Simulation summary

Measurements on unstrained HgY (Pm-3m) find a volume of 24.96 Å³/atom (diffraction). We ran r2SCAN meta-GGA on HgY [#221] (under biaxial strain of +1% in the (001) plane) and found that its V/N is 25.7 Å^3/atom.
When GePb [#216] is calculated with DFT-LDA, the V/N is 31.3 Å^3/atom.
As measured, CuAlO2 (R-3m) has a volume of 10.04 Å³/atom (diffraction). When delafossite CuAlO2 [R-3m] is calculated with DFT (PBE), the V/N is 9.6 Å^3/atom.
When ScInN2 [R-3m] (-1% biaxial strain in the (10-10) plane) is calculated with DFT (PBE), the V/N is 12.1 Å^3/atom.
We ran r2SCAN meta-GGA on YAlN2 [P4/mmm] and found that its V/N is 12.1 Å^3/atom.
We ran DFT (PBE) on Ge$_{4}$Ni$_{3}$Pd [#6] (pressurized to 15 GPa) and found that its V/N is 13.3 Å^3/atom.
We ran DFT (PBE) on Sn7Si5 [P3m1] (-1% biaxial strain in the (0001) plane) and found that its V/N is 29.0 Å^3/atom.
We ran PET-OMAD-S (machine-learned potential) on O$_{6}$Si$_{2}$Sn [#21] and found that its V/N is 16.2 Å^3/atom.
Experiment gives unstrained GeO2 (P42/mnm) a volume of 9.23 Å³/atom (diffraction). We ran DFT-LDA on cristobalite-type GeO$_{2}$ [#92] (under biaxial strain of -1.2% in the (001) plane) and found that its V/N is 13.5 Å^3/atom.
We ran DFT-LDA on GaSc3N4 [P-43m] and found that its V/N is 13.2 Å^3/atom.
When SnTi$_{2}$Zn [#47] (pressurized to 3 GPa) is calculated with r2SCAN+rVV10, the V/N is 16.5 Å^3/atom.
When unstrained O2Si (P6222) is measured, the volume is 13.23 Å³/atom (diffraction). We ran Tersoff (force field) on beta-quartz O$_{2}$Si (under uniaxial strain of +4.5% in the [1$\bar{1}$00] direction) and found that its V/N is 14.5 Å^3/atom.
We ran rVV10 on MoSe$_{2}$Te$_{2}$W [#156] (under biaxial strain of +0.75% in the (0001) plane) and found that its V/N is 24.1 Å^3/atom.
We ran PET-OMat-S (machine-learned potential) on InLuSr$_{2}$ [#225] and found that its V/N is 35.7 Å^3/atom.
When Al$_{2}$As$_{3}$GaIn$_{3}$Sb$_{3}$ [#8] is calculated with PET-MAD-S 1.6 (machine-learned potential), the V/N is 28.7 Å^3/atom.
In the lab, unstrained BPO4 (I-4) shows a volume of 10.38 Å³/atom (diffraction). We ran r2SCAN meta-GGA on cristobalite-type BPO4 [I-4] (-0.5% uniaxial strain along [100]) and found that its V/N is 10.5 Å^3/atom.
When MnPd (Pm-3m) is measured, the volume is 15.63 Å³/atom (diffraction). We ran PW91 on B2 MnPd [Pm-3m] and found that its V/N is 15.0 Å^3/atom.
When AlGa$_{2}$InSb$_{4}$ [#25] (under biaxial strain of -0.8% in the (001) plane) is calculated with DFT-LDA, the V/N is 29.5 Å^3/atom.
Experiment gives ReO3 (Pm-3m) a volume of 13.02 Å³/atom (diffraction). We ran DFT-LDA on ReO3 [P6322] and found that its V/N is 11.3 Å^3/atom.
We ran PET-OMAD-S (machine-learned potential) on CN$_{2}$Ti$_{3}$ [#164] and found that its V/N is 9.5 Å^3/atom.
When Ga$_{3}$InSe$_{4}$ [#156] (under biaxial strain of -1% in the (0001) plane) is calculated with SevenNet-l3i5+D3(BJ) (machine-learned potential), the V/N is 25.3 Å^3/atom.
We ran PET-OMat-S (machine-learned potential) on B2 CuZr (under biaxial strain of -1.5% in the (111) plane) and found that its V/N is 17.1 Å^3/atom.
When Ni8As6BiSb [Fmm2] is calculated with DFT (PBE), the V/N is 15.6 Å^3/atom.
When Al$_{3}$AsP$_{2}$ [#44] (under biaxial strain of +1.6% in the (001) plane) is calculated with PET-MAD-S 1.6 (machine-learned potential), the V/N is 21.6 Å^3/atom.